Simulation summary

r²SCAN+rVV10 predicts that Li3Ca2AlAs2Se2 (space group P2/m) has a formation energy per atom of -1.41 eV atom⁻¹.
r²SCAN predicts that Cd$_2$CuPt$_2$Ni$_9$Ta$_6$ (space group P4mm) has a formation energy per atom of -0.31 eV atom⁻¹.
r²SCAN+rVV10 predicts that Cd$_5$HgTe$_6$ (space group P31m) has a formation energy per atom of -0.45 eV atom⁻¹.
r²SCAN gives Ta$_2$Hg$_5$Te$_2$S$_2$ (space group P$\bar{3}$m1) a formation energy per atom of -0.41 eV atom⁻¹.
r²SCAN predicts that LuLaO$_3$ (space group Cm) has a formation energy per atom of -3.72 eV atom⁻¹.
r²SCAN+rVV10 predicts that Sb3O4F7 (space group P21/m) has a formation energy per atom of -2.05 eV atom⁻¹.
r²SCAN gives Zn$_2$RhLi (space group Fm$\bar{3}$m) a formation energy per atom of -0.42 eV atom⁻¹.
r²SCAN+rVV10 gives InBaNaS$_3$ (space group Cmcm) a formation energy per atom of -1.40 eV atom⁻¹.
r²SCAN predicts that full-Heusler FeCo$_2$Ge has a formation energy per atom of -0.20 eV atom⁻¹. Experimentally, FeCo2Ge (Fm-3m) has a formation enthalpy of -46.39 kJ/mol (powder, 298 K, high-temperature direct synthesis calorimetry).
optB86b-vdW gives BiInS (space group C2/m) a formation energy per atom of -0.33 eV atom⁻¹.
r²SCAN predicts that Ga$_2$IrBa$_6$ (space group P$\bar{6}$2m) has a formation energy per atom of -0.23 eV atom⁻¹.
r²SCAN+rVV10 predicts that In$_2$Ba$_2$Se$_5$ (space group Pna2$_1$) has a formation energy per atom of -1.48 eV atom⁻¹.
r²SCAN gives Re4CN (space group P-6m2) a formation energy per atom of -0.07 eV atom⁻¹.
r²SCAN predicts that Al$_{31}$Hf$_{16}$ (space group Amm2) (non-spin-polarized) has a formation energy per atom of -0.48 eV atom⁻¹.
r²SCAN gives IrW$_3$B$_3$ (space group Cmcm) a formation energy per atom of -0.32 eV atom⁻¹.
r²SCAN predicts that Al$_2$Ag$_6$Co (space group I4/mmm) has a formation energy per atom of -0.14 eV atom⁻¹.
r²SCAN predicts that Al$_5$Co$_6$Mn (space group Cmmm) has a formation energy per atom of -0.46 eV atom⁻¹.
r²SCAN+U gives Cs3Mo2O8 (space group C2/m) a formation energy per atom of -2.01 eV atom⁻¹.
r²SCAN predicts that HfTl$_2$F$_6$ (space group C2/m) has a formation energy per atom of -3.15 eV atom⁻¹.
r²SCAN+rVV10 predicts that AlIn$_3$Cs$_4$Si$_2$P$_8$ (space group C2) has a formation energy per atom of -0.55 eV atom⁻¹.
r²SCAN+rVV10 gives TaCd$_2$Na$_3$O$_6$ (space group C2/m) a formation energy per atom of -2.10 eV atom⁻¹.
r²SCAN predicts that AlNi$_{15}$W$_2$Sb$_2$ (space group R$\bar{3}$m) has a formation energy per atom of -0.09 eV atom⁻¹.
r²SCAN+rVV10 predicts that Hg$_3$AsSCl (space group P3m1) has a formation energy per atom of -0.26 eV atom⁻¹.
r²SCAN gives LaO$_2$H$_2$F (space group P2$_1$/m) a formation energy per atom of -2.63 eV atom⁻¹.